Simulation summary

Compound  Symmetry  Functional  Volume per atom [Å^3/atom]  expt.
CuSn  R-3m  LDA  17.8  CuSn (P63/mmc): volume = 19.33 Å³/atom (diffraction)
ordered ZnS0.5Se0.5  I-42d  PBEsol  20.7  -